Calculated properties

[PBEsol] monoclinic ordered Ge₀.₂₅Si₀.₇₅O₂ (space group No. 5), Al on the Si site (site 2 of 2), 1 out of 6: lattice parameter along the a axis = 7.209 angstrom, b-axis lattice constant = 7.195 angstrom, unit cell dimension c = 6.999 angstrom, avg. dopant–NN distance (4 neighbors) = 1.748 angstrom, per-atom volume change ΔV/V_0 = 3.811 %
[PBEsol+D3] rhombohedral ordered InP₀.₅As₀.₅(112̄0) surface (space group No. 160), 6.3 Å thick: ionization energy = 5.06 eV
[PBE] monoclinic BaN₂ (space group No. 15) (remark: doubtful: it includes the strain energy of another functional's geometry): ΔE_f = -0.53 eV atom⁻¹ [expt.: formation enthalpy = -41 kcal/mol (298 K)]
[PBE] cubic CrCsLiO₄(110) surface (space group No. 216), 14.5 Å thick (remark: doubtful): mean nearest-neighbour distance = 1.905 angstrom, film thickness t from the outermost nuclear positions = 13.95 angstrom, minimum distance between any two atoms = 1.622 angstrom
[PBE] tetragonal Rh₂TiW(110) surface (space group No. 123), 9.8 Å thick: mean density of states in a window of roughly ±0.2 eV centred on E_F = 1.111 states/eV per atom
[PBEsol] monoclinic Ba₂LaO₆Ta(010) surface (space group No. 12), 9.2 Å thick (remark: doubtful: it includes the strain energy of another functional's geometry): surface energy per unit area = 1.29 J/m²
[WC] Pt2NiPdSi4 (space group Pm): calculated E_g = 0.00 eV
[r2SCAN] cubic ordered Ga₀.₂₅Al₀.₇₅N (space group No. 215), neutral vacancy on the Ga sublattice, pure-element reservoirs, 32-atom supercell (remark: doubtful: it includes the strain energy of another functional's geometry): energy of formation = 7.31 eV
[PBE] alpha-Ga₂O₃: atomic volume = 10.1 A^3/atom [expt.: Ga2O3 (C2/m): volume = 10.44 Å³/atom (273 K, diffraction)]
[PBE] trigonal ordered In₀.₅Al₀.₅N (space group No. 156), neutral N interstitial, supercell of 36 atoms: largest displacement magnitude among host-lattice atoms = 0.685 angstrom
[PBEsol] orthorhombic NbO₅Ta (space group No. 25), Mo on the Nb site (site 1 of 2), 1 out of 4 (remark: doubtful): net spin magnetization integrated over the cell = 0.000 Bohr magnetons, max. atomic spin moment m_s = 0.000 Bohr magnetons
[PBE] monoclinic Cu₂MgO₄ (space group No. 15), neutral antisite Cu on the Mg sublattice, supercell of 28 atoms: net spin magnetization integrated over the cell = 1 Bohr magnetons, max. atomic spin moment m_s = 0.533 Bohr magnetons
[PET-OMAD-S+D3(BJ) (machine-learned potential)] I-Cu₂S₄W, 2D slab, 3-layer-thick film: energy of cleavage = 0.62 J/m²
[PBE] F₄KY, (112̄0)-oriented film, thickness ≈ 8 Å, indices referred to the ordered cell, Na substituted for the outermost K: electron affinity χ = 1.51 eV
[LDA] orthorhombic ZnSb (space group Pbca): atomic volume = 23.5 A^3/atom [expt.: volume = 24.41 Å³/atom (diffraction)]
[PET-OMat-S+D3(BJ) (machine-learned potential)] monoclinic ordered Hf₀.₇₅Ti₀.₂₅S₂ (space group No. 10): ΔE_f = -1.62 eV atom⁻¹
[r2SCAN] trigonal HgS₂SeZn₂ (space group No. 156), Au on the Hg site (next to 1 S and 3 Se), 1 out of 6 (remark: doubtful: the moment doesn't fit the electron count, so bands are partly filled on this k-mesh): net spin magnetization integrated over the cell = 0.556 Bohr magnetons, max. atomic spin moment m_s = 0.075 Bohr magnetons
[PBE+D3] zinc blende CdO(110) surface, 9.0 Å thick: ionization energy = 5.61 eV
[PBE] orthorhombic B₄OsRu (space group No. 25) (remark: doubtful: it includes the strain energy of another functional's geometry): ΔE_f = -0.25 eV atom⁻¹
[SevenNet-0 (machine-learned potential)] rhombohedral ordered Al₀.₅Ga₁.₅O₃ (space group No. 146): highest Gamma-point phonon wavenumber of the calculated cell = 663.0 cm⁻¹, mixing energy relative to Al₂O₃ and Ga₂O₃ in the R3̄c structure = 2.525 meV atom⁻¹
[PBEsol] monoclinic C₂Hf₅N₄V (space group No. 8), Ti on the Hf site (site 3 of 5), 1 out of 15: lattice parameter along the a axis = 10.49 angstrom, b-axis lattice constant = 3.175 angstrom, unit cell dimension c = 8.906 angstrom, avg. dopant–NN distance (6 neighbors) = 2.203 angstrom, per-atom volume change ΔV/V_0 = -0.880 %
[r2SCAN] TaPtAl2 (space group Pmc21), (010) surface, 17.0 Å film: WF = 4.09 eV
[SevenNet-0+D3(BJ) (machine-learned potential)] Bi4S4I3Cl (space group Pm): transverse elastic wave velocity in the polycrystal = 1.174 km/s, Debye characteristic temperature from elastic data = 127.7 K
[HSE06@PBE] vacancy-ordered double perovskite Cs2SnCl6 (space group Fm-3m), (111) surface, 12.4 Å film: calculated E_g = 4.21 eV [expt.: bulk Cs2SnCl6 (cubic vacancy-ordered double perovskite, Fm-3m): optical gap = 3.97 eV (powder, UV-visible reflectance/absorption)]